- Y3ScO (space group Pm-3m, No. 221): HSE06 theoretical bandgap energy 0.0 eV
- Mg4S2SeTe (space group Amm2, No. 38): HSE06 theoretical bandgap energy 2.5 eV
- RuAuZn2 (space group Fm-3m, No. 225): LDA theoretical bandgap energy 0.0 eV
- AgCNS (space group R3m, No. 160), +1% uniaxial deformation along [1-100]: DSH theoretical bandgap energy 4.9 eV [experiment: AgCNS (C2/c): band gap = 3.4 eV (powder, nanostructure, diffuse reflectance)]
- AlBP2 (space group Pmn21, No. 31), +2.4% uniaxial deformation along [001]: GW (G0W0 from r2SCAN) theoretical bandgap energy 1.6 eV
- AlSbO3 (space group R3m): r2SCAN theoretical bandgap energy 3.5 eV
- IrPdCuAl (space group F-43m, No. 216): HSE06 theoretical bandgap energy 0.0 eV
- CdSnGeZnO4 (space group Pm, No. 6), +3% [010]/[001] shear strain: PBEsol theoretical bandgap energy 0.5 eV